DFT results

Crystal, Symmetry, Functional, Remark, Volume [Å³/atom], observed
Ba4Pd8P3NSb4, I4mm, DFT-PBEsol, -, 22.1, -
beta-hafnium nitride iodide, -, PBE+D3(BJ), -, 20.3, -
PbZr2SiO8, "I-4m2, tetragonal", DFT-PBE, -, 12.9, -
Ga2SeS, P-3m1, PBE+D3(BJ), -, 23.0, -
Nb2SC, "Imm2, orthorhombic", DFT-PBE, -, 13.5, -
WMo3Si8, "Immm, orthorhombic", PET-MAD-S 1.6 (machine-learned potential), -, 13.3, -
Si2GeC, P-4m2, optB88-vdW, -, 15.5, -
Hg8CdZnS10, "C222, orthorhombic", Stillinger-Weber (force field), -, 24.6, -
NbP (niobium phosphide), "I4_1md, tetragonal", DFT-PBEsol, -, 15.5, -
MnP-type chromium phosphide, -, PET-OMat-S (machine-learned potential), -, 12.2, volume = 12.47 Å³/atom (diffraction)
chromatite (calcium chromate), -, TPSS, -, 14.1, volume = 13.89 Å³/atom (diffraction)
PtZrGe2, "Pmn2_1, orthorhombic", DFT-r2SCAN, -, 18.0, -
YLaC2I2, "Cm, monoclinic", PBE+D3(BJ), -, 25.8, -
1T-hafnium diselenide, -, DFT (LDA), -, 23.3, -
PbSnZr2Ba4O12, "I4/mmm, tetragonal", DFT-PBEsol, -, 14.8, -
chalcopyrite cadmium germanium arsenide, -, DFT-PBEsol, -, 25.0, -
GeSi3, "P3m1, trigonal", DFT-PBEsol, -, 20.7, -
NbTi2CN2, "Imm2, orthorhombic", DFT-r2SCAN, -, 10.2, -
AlGaInP3, "Imm2, orthorhombic", DFT-PBEsol, -, 21.9, -
Si2GeSn, "R3m, rhombohedral", DFT-PBEsol, -, 24.0, -
HfGeO4 (hafnium germanate), "Pmn2_1, orthorhombic", MACE-MPA-0 (machine-learned potential), -, 18.3, HfGeO4 (I41/a): volume = 10.34 Å³/atom (diffraction)
Nb2CN, "P3m1, trigonal", DFT-PBE, -, 13.7, -
FeCo, "Cmmm, orthorhombic", DFT-PBEsol, -, 10.9, FeCo (Pm-3m): volume = 11.66 Å³/atom (diffraction)
beta-quartz germania, "P6_222, hexagonal", WC, -, 16.5, GeO2 (P42/mnm): volume = 9.26 Å³/atom (diffraction)
Ga2CO, P3m1, DFT-PBE, -, 12.8, -
Ta3Cr2VC6, "P3, trigonal", PET-OMat-S (machine-learned potential), -, 10.7, -
Ge3N4 (germanium nitride), "I-43d, cubic", DFT-PBE, -, 11.9, -
VCr2O4, "Fd-3m, cubic", PET-OMat-S (machine-learned potential), -, 11.4, -
Pb3SnGe2Si2, "Fmm2, orthorhombic", PET-OMAD-S (machine-learned potential), doubtful: it relaxed to a cell whose proportions differ from the given one's by over 8%, 29.7, -
zinc-blende InP, F-43m, PET-MAD-S 1.6+D3(BJ) (machine-learned potential), -, 25.4, volume = 25.41 Å³/atom (diffraction)
Cs2H4AsPO8, "Pm, monoclinic", DFT-r2SCAN, -, 15.0, -
Al2GaP3O12, C2, SevenNet-0 (machine-learned potential), -, 13.7, -